{"compound": "Ti2Hf", "space_group": "P-62m", "method": "PET-OMat-S (machine-learned potential)", "cell volume per atom [Å³/atom]": 19.1}
{"compound": "PbSn2Ca3S6", "space_group": "C2/m", "method": "r2SCAN", "cell volume per atom [Å³/atom]": 24.3}
{"compound": "Cd4BeSe2Te3", "space_group": "Cm", "method": "PBE0", "cell volume per atom [Å³/atom]": 29.7}
{"compound": "delafossite LaCuO2", "space_group": "R-3m", "method": "SCAN0", "cell volume per atom [Å³/atom]": 17.8, "expt.": "volume = 18.10 Å³/atom (diffraction)"}
{"compound": "CrTa5", "space_group": "P4/mmm", "method": "HSE06", "cell volume per atom [Å³/atom]": 17.0}
{"compound": "PtTiZrSe6", "space_group": "P3m1", "method": "HSE06+D3(BJ)", "cell volume per atom [Å³/atom]": 21.3}
{"compound": "Ga2InPd4Sc", "space_group": "P4/mmm", "method": "OFR2", "cell volume per atom [Å³/atom]": 15.7}
{"compound": "InNiO2", "space_group": "C2/m", "method": "PBEsol", "cell volume per atom [Å³/atom]": 12.1}
{"compound": "Pt2Nb", "space_group": "Fd-3m", "method": "HSE06", "cell volume per atom [Å³/atom]": 16.3, "expt.": "Pt2Nb (Immm): volume = 15.60 Å³/atom (diffraction)"}
{"compound": "NiPt4Co", "space_group": "P4/mmm", "system": "+1.5% axial strain in the [100] direction", "method": "PBEsol", "cell volume per atom [Å³/atom]": 13.7}
{"compound": "Al4Ta2Sc", "space_group": "I4/mmm", "method": "SevenNet-0 (machine-learned potential)", "cell volume per atom [Å³/atom]": 18.1}
{"compound": "Nb2H", "space_group": "C222", "method": "vdW-DF-cx", "cell volume per atom [Å³/atom]": 12.8}
{"compound": "Ti2Mo2C3", "space_group": "I4/mmm", "method": "PBEsol", "cell volume per atom [Å³/atom]": 11.3}
{"compound": "TaZnNi", "space_group": "P63/mmc", "method": "LAK", "cell volume per atom [Å³/atom]": 14.5}
{"compound": "ordered Ga0.25Al0.75N", "space_group": "P-4m2", "system": "-2.4% isotropic strain within the (001) plane", "method": "r2SCAN", "cell volume per atom [Å³/atom]": 10.4}
{"compound": "Ag3AsS2Te2", "space_group": "C2", "method": "MACE-MPA-0 (machine-learned potential)", "cell volume per atom [Å³/atom]": 27.4}